First-principles data

UAg2Ge2 (I4/mmm) by DFT-HSE06 => net spin moment 0.6 Bohr magnetons per atom
HfMo$_2$O$_8$Ta (C2/m, no. 12) by DFT-r2SCAN => net spin moment 0.4 Bohr magnetons per atom
Cr$_2$Cu$_2$S$_6$Sb (C2/m, no. 12), spins 120° spiral by DFT-PBEsol => net spin moment 0.0 Bohr magnetons per atom
Ge$_3$Ru$_4$V (I4/mmm, no. 139) by PBEsol+SOC => net spin moment 0.1 Bohr magnetons per atom
CoMn$_2$Si$_3$ (Cmmm, no. 65), +3% uniaxial strain along [100] by DFT-r2SCAN => net spin moment 0.0 Bohr magnetons per atom
AuBi$_2$Ni$_9$ (P4/mmm, no. 123) by TM => net spin moment 0.1 Bohr magnetons per atom
Fe$_2$NiPdPt$_2$ (P4mm, no. 99) by DFT-r2SCAN => net spin moment 1.4 Bohr magnetons per atom
MnPt$_3$ (P4/mmm, no. 123), +2.4% biaxial strain in the (001) plane by DFT-PBEsol => net spin moment 0.0 Bohr magnetons per atom; vs measured: unstrained MnPt3 (Pm-3m): saturation moment per atom = 1.01 μB